Simulation summary

The reaction Ge2H6(g) → GeH3* + GeH3* (dissociative adsorption) at two bonded surface atoms (bare Si and bare Si) on Si(110) surface with its remaining dangling bonds terminated by H (slab model with a 1.25 nm² lateral cell) was studied in transition-state theory on HSE06-D3(BJ)//r²SCAN+rVV10 with a ωB97M-V cluster correction (remark: r2SCAN+rVV10 missed its lab check on barriers), where its log10 of the rate constant of crossing the barrier in s⁻¹ (from the adsorbed state, 800 °C) equals 10.0 and its log10 of the rate constant of crossing the barrier in s⁻¹ (from the adsorbed state, 1000 °C) equals 10.5.
a (100)-cut slab of B1-MgO (Fm-3m) with 8 cationic layers and vacuum on both sides (2×2 supercell, 2 × (NH substituted for O) per 35 Å² cell on each surface) was studied in r²SCAN+rVV10 (remark: not checked against measurements), where its effective coordination number in cation layer 1 (counted from the surface, mean of both faces) equals 5.0, its effective coordination number in cation layer 2 (counted from the surface, mean of both faces) equals 5.9, its effective coordination number in cation layer 3 (counted from the surface, mean of both faces) equals 6.0 and its effective coordination number in cation layer 4 (counted from the surface, mean of both faces) equals 6.0.
initially bare α-quartz SiO2(0001), closed by siloxane bridges, after adsorbing 7.0 HCl per nm² (1.44 nm² cell) was studied in r²SCAN+rVV10 (remark: a rebuilt layer, which a real surface needn't reach; from a provisional projection), where its mean ICOHP of the intact back bonds to O before the modification (surface Si bonded to 1 Cl of the added atoms) equals -9.12 eV and its mean ICOHP of the intact back bonds to O after the modification (surface Si bonded to 1 Cl of the added atoms) equals -9.01 eV.
Within rev-vdW-DF2 on r²SCAN+rVV10 geometries, one triplet O2 molecule in borophosphosilicate glass with three B and two P to 14 Si (modelled as Si28B6P4O75) (remark: not checked against measurements; the glass is a bond-switching model; the search can miss sites where the gas takes an electron or reacts) is found to have a solution energy at the lowest site (from the free gas, negative if bound, median over 5 cells) of -0.23 eV.
An In atom (in C2H6In; bonded to 2 C, and to 4 Mo of the surface) of the adsorbed product of the step InMe3 → InMe2* + Me* on pristine molybdenum (110) substrate (adsorbed at a surface density of 0.89 × 10¹⁴ per cm²) was studied in r²SCAN+rVV10 (remark: the product may have lower forms), where its shortest bond length In-C equals 2.16 Å, its longest bond length In-C equals 2.58 Å, its shortest bond length In-Mo (to the surface) equals 2.72 Å, its longest bond length In-Mo (to the surface) equals 3.15 Å and its height above the adsorbate-free surface's top heavy atom equals 2.3 Å.
Within HSE06 on r²SCAN+rVV10 geometries, layered hexagonal (held flat) Al0.67Sc0.33N with Mg on 12.5% of the cation sites and compensating vacancies on 4.17% of the N sites (stress-free, one quasi-random Al26Sc16Mg6N46 cell) (remark: not checked against measurements) is found to have a highest filled level relative to the wurtzite phase's (aligned at the anions) of 0.73 eV and a lowest empty level relative to the wurtzite phase's (aligned at the anions) of -0.20 eV.
Within harmonic transition-state theory on r²SCAN+rVV10//rev-vdW-DF2, the surface reaction CH3CHCHC(a) → CH2CHCHC(a) + H(a) on the Si termination of TiSi(210) (unit cell axes b < c < a) (remark: the same calculation in rev-vdW-DF2 missed its lab check on barriers) is found to have a log10 of the forward rate constant in s⁻¹ (200 °C) of 2.7, a log10 of the forward rate constant in s⁻¹ (300 °C) of 4.4, a log10 of the forward rate constant in s⁻¹ (400 °C) of 5.6 and a log10 of the backward rate constant in s⁻¹ (300 °C, per site at unit coverages) of 8.1.
the gas-phase dissociative electron attachment e⁻ + SeMeBr → SeMe⁻ + Br was studied in r²SCAN-D4//ωB97X-D3(BJ) (remark: not checked against measurements), where its thermochemical threshold energy at 0 K equals 0.57 eV.
(dimethylamino)trimethylsilane adsorbed on clean (111) surface of iridium (1.02 nm² of surface per supercell) was studied in r²SCAN+rVV10, where its shortest distance from the molecule's N to the surface's Ir equals 2.31 Å, its elongation of the molecule's most stretched Si-N bond on adsorption equals 6 % and its net Bader charge of the adsorbed molecule equals 0.18 e.
Within ωB97M-V//ωB97X-D3(BJ), dissociative electron ionisation of an isolated H2CN molecule into HCN⁺, atomic hydrogen and 2 outgoing electrons (parent molecule: methaniminyl radical) (remark: not checked against measurements) is found to have a thermochemical threshold energy at 0 K of 14.52 eV.
the aqueous equilibrium [Hg(OH)2(H2O)] ⇌ [Hg(OH)3]⁻ + H⁺ was studied in DLPNO-CCSD(T)/CBS//B3LYP-D4 plus ωB97M-V/SMD solvation with no outer waters and a literature proton hydration energy (remark: the same calculation in ωB97M-V/SMD missed its lab check; the method's mean absolute error on like measurements is 4.4 log units), where its pKa at 25 °C equals 22.2.
AlNi (Pm-3m) was studied in RPBE, where its lattice constant a equals 2.916 Å. Measurements on it find a = 2.88 Å.